First-principles data

In the lab, unstrained ZrTiO4 (alloy, Pbcn) shows a band gap of 3.65 eV (diffuse reflectance at room temperature). With DFT (PBEsol), we obtain for tetragonal ZrTiO4 (space group I-4m2, tetragonal) (+1% uniaxial strain along [110]) a theoretical Eg of 2.2 eV.

Calculations on GeSn3C6 (space group Cm) with RPBE (remark: doubtful: it includes the strain energy of another functional's geometry) yield a ΔEf of 0.8 eV per atom.

Calculations on tetragonal AuCl (space group P4_2/ncm, tetragonal) with GLLB-SC (remark: doubtful) yield a me* of 1.83 m_e.

Calculations on monoclinic W2GeSi3 (space group Pm, monoclinic) (-3% uniaxial strain along [001]) with DFT (PBEsol) yield a V/N of 13 Å³/atom.

Calculations on GaAl5As6 (space group Pmm2) with r2SCAN meta-GGA yield a theoretical smallest direct gap of 1.782 eV.

In the lab, ZrC (Fm-3m) shows a volume of 12.98 Å³/atom (298 K, diffraction). Calculations on hexagonal ZrC (space group P-6m2, hexagonal) with RPBE yield a V/N of 14 Å³/atom.

With LAK, we obtain for delafossite PdCoO2 (-4.5% uniaxial strain along [1-100]) (remark: doubtful) a density of electronic states g(E) within roughly 0.2 eV on either side of the Fermi level of 0.117 states/eV per atom.

Calculations on TaNb5C2N4 (space group C2/m) (-1.6% biaxial strain in the (010) plane) with r2SCAN meta-GGA yield a longest C–neighbour distance in the first coordination sphere of 2.182 Å and a (010) out-of-plane strain of 1.215 %.

With DFT (PBE), we obtain for monoclinic CoPdSi2 (space group P2_1, monoclinic) a shortest center-to-vertex distance in the Pd coordination polyhedron of 2.448 Å and a longest Pd–neighbour distance in the first coordination sphere of 2.884 Å.

With PET-MAD-S 1.6 (machine-learned potential), we obtain for rhombohedral Zr5SiN8 (space group R-3m, rhombohedral) a ΔEf of -1.5 eV per atom.

Calculations on Co2SnSi (space group Imm2) (-3% biaxial strain in the (100) plane) with DFT (PBE) (remark: doubtful) yield a total energy per atom referenced to zero strain of 26.08 meV/atom.

With HSE03, we obtain for a freestanding sheet of SnSSe a theoretical smallest direct gap of 2.010 eV.

With r2SCAN+rVV10, we obtain for trigonal Cd5HgS5Se (space group P3m1, trigonal) (at 0.5 GPa) a V/N of 25 Å³/atom.

With PET-MAD-S 1.6 (machine-learned potential), we obtain for rhombohedral GaB4N3Sb2 (space group R3m, rhombohedral) a V/N of 12 Å³/atom.

Calculations on monoclinic Zn2SnGeN4 (space group Pc, monoclinic) (-1% biaxial strain in the (010) plane) with PET-OMat-S (machine-learned potential) yield a V/N of 13 Å³/atom.

With DFT (PBE), we obtain for hexagonal AlSn (space group P6_3/mmc, hexagonal) a crystal density of 4.997 g/cm^3, an average distance from each atom to its closest neighbor of 2.858 Å, a lattice parameter a of 4.486 Å, a unit cell dimension c of 5.555 Å and an Al-site bond length averaged over the 8 nearest neighbours of 2.899 Å.